Simulation summary

monoclinic K2SrSnI6 (P2_1/m, monoclinic); DFT (r2SCAN); cell volume per atom 57 Å³/atom
orthorhombic TiCuAl (Cmcm, orthorhombic), no spin; DFT (r2SCAN); cell volume per atom 14 Å³/atom
BaSi2 (I41/amd), no spin; DFT (r2SCAN); cell volume per atom 26 Å³/atom; vs observed: BaSi2 (P-3m1): volume = 25.20 Å³/atom (diffraction)
tetragonal RbNaZrF6 (P4/nmm, tetragonal); DFT (r2SCAN); cell volume per atom 18 Å³/atom
rhombohedral NaAsF6 (R-3, rhombohedral); r²SCANh; cell volume per atom 14 Å³/atom
tetragonal CrReF6 (I4/mmm, tetragonal); r²SCAN+U; cell volume per atom 16 Å³/atom
ReO3-type AlF3; DFT-PBE; cell volume per atom 12 Å³/atom; vs observed: AlF3 (R-3c): volume = 10.90 Å³/atom (diffraction)
orthorhombic Sr9FeO10 (Pmmm, orthorhombic); r²SCAN+U; cell volume per atom 17 Å³/atom
rhombohedral Bi2Sb2Te3 (R-3m, rhombohedral); r²SCAN+D4; cell volume per atom 34 Å³/atom
monoclinic U3O8 (C2/m, monoclinic); r²SCAN+U; cell volume per atom 14 Å³/atom; vs observed: U3O8 (C222): volume = 15.08 Å³/atom (diffraction)
trigonal CrTeBr (P3m1, trigonal); r²SCAN+rVV10; cell volume per atom 27 Å³/atom
monoclinic NiTi3N4 (P2_1/m, monoclinic); DFT (r2SCAN); cell volume per atom 10 Å³/atom
triclinic MgMnF5 (P-1, triclinic); r²SCAN+U; cell volume per atom 12 Å³/atom
cubic Fe9Co4Si3 (P-43m, cubic); DFT (r2SCAN); cell volume per atom 11 Å³/atom
SrAu2Ge2 (I4/mmm); DFT-PBE; cell volume per atom 22 Å³/atom; vs observed: volume = 21.05 Å³/atom (diffraction)
orthorhombic CsAlAs2S5 (C222_1, orthorhombic); r²SCAN+rVV10; cell volume per atom 30 Å³/atom